[GGA-PBEsol] H1 Na1 (R3m) (remark: without LO-TO splitting): maximum zone-center phonon frequency (no LO-TO splitting) = 917 cm^-1; vs experiment: H1 Na1 (Fm-3m): highest zone-centre phonon 500.3 cm⁻¹ (powder, zone-centre TO phonon)
[r2SCAN meta-GGA] Cd4PbS4Se (R3m): mass density = 5.188 g/cm³, average distance from each atom to its closest neighbor = 2.592 Å, lattice parameter a = 4.194 Å, c-axis length = 54.45 Å, mean bond length between the Pb site and its 4 nearest neighbours = 2.914 Å